First-principles data

monoclinic Cs2Al2As2S (#12), pressure: 8 GPa | r2SCAN+SOC | volume 24.7 Å³ per atom
cubic ZrNiCuAl (#216) | DFT-HSE06 | volume 14.5 Å³ per atom
hexagonal Ti6HfAl (#187) | PET-OMat-S (machine-learned potential) | volume 17.8 Å³ per atom
cubic TiAgZnAl (#216) | HSE03+SOC | volume 15.9 Å³ per atom
cubic CaF2 (calcium difluoride) (#225) | PET-OMat-S (machine-learned potential) | volume 14.0 Å³ per atom [measured: volume 13.58 Å³/atom (diffraction)]
monoclinic LaYTl2Te4 (#10) | r2SCAN+SOC | volume 36.5 Å³ per atom
IrPt (P4/mmm) | PET-OMat-S (machine-learned potential) | volume 15.0 Å³ per atom
monoclinic ordered PbSe0.8Te0.2 (#12), +0.75% [001] uniaxial strain | SevenNet-0 (machine-learned potential) | volume 31.2 Å³ per atom
tetragonal B2PAs (#115), pressure: 4 GPa | PET-MAD-S 1.6 (machine-learned potential) | volume 12.3 Å³ per atom
orthorhombic Cs3NbO2S2 (#44) | PET-OMat-S (machine-learned potential) | volume 38.3 Å³ per atom
MgAu2Al (P63/mmc) | DFT-HSE06 | volume 18.0 Å³ per atom
monoclinic Al3InGa2As2P4 (#5) | DFT-r2SCAN | volume 22.0 Å³ per atom
tetragonal MgIn2Te4 (magnesium indium telluride) (#111) | PET-OMat-S (machine-learned potential) | volume 36.9 Å³ per atom
orthorhombic TaNb4Mo (#65) | DFT-HSE06 | volume 17.4 Å³ per atom
orthorhombic MnNiIrSn (#47) | DFT (LDA) | volume 13.9 Å³ per atom
rhombohedral Ti2Hf5C7 (#160) | DFT-PBEsol | volume 14.6 Å³ per atom
half-Heusler HfIrBi | MS2 | volume 21.5 Å³ per atom
orthorhombic ordered Mg0.75Hg0.25Se (#65) | DFT-r2SCAN | volume 21.5 Å³ per atom
tetragonal Fr2MnI2Cl4 (#139) | DFT-r2SCAN | volume 34.8 Å³ per atom
Mg2CdHgZn2Te6 (P2), -2.4% biaxial strain in the (001) plane | DFT-r2SCAN | volume 28.4 Å³ per atom
orthorhombic Ba2CuAgGe6 (#38) | MACE-MPA-0 (machine-learned potential) | volume 22.9 Å³ per atom
trigonal Ge3S4Se2 (#156) | HSE06+D3(BJ) | volume 19.6 Å³ per atom
Hf2TiSe3Te3 (P3m1), at 0.5 GPa | HSE06+D3(BJ) | volume 24.5 Å³ per atom
SnGe (F-43m), -0.75% biaxial strain in the (110) plane | DFT-PBEsol | volume 28.2 Å³ per atom